Computed values

Crystal, Symmetry, Case, Functional, Result, experimental value
Na2GeSe3, "P2_1/c, No. 14", "sulfur at the selenium position (site 2 of 3), site fraction 1/12", vdW-DF3-opt2, calculated widest gap near the Fermi level 1.673 eV; calculated gap between filled and empty levels 1.673 eV, undoped Na2GeSe3 (P21/c): band gap 2.6 eV (absorption edge in optical transmission)
AuCuLaGe2, "I-4m2, No. 119", "neutral antisite gold on the lanthanum sublattice, supercell of 25 atoms", HSE06, density of states within about 0.4 eV of the Fermi level 0.260 states/eV per atom, -
In4GaAlSb6, C2, "Sn substituting for In (site 1 of 4), 8.33% Sn", HSE06, density of states within about 0.4 eV of the Fermi level 0.354 states/eV per atom, -
MgNbIrNi, F-43m, "Ag substituting for Ir, 1 in 8", r2SCAN, substitution energy 2.03 eV, -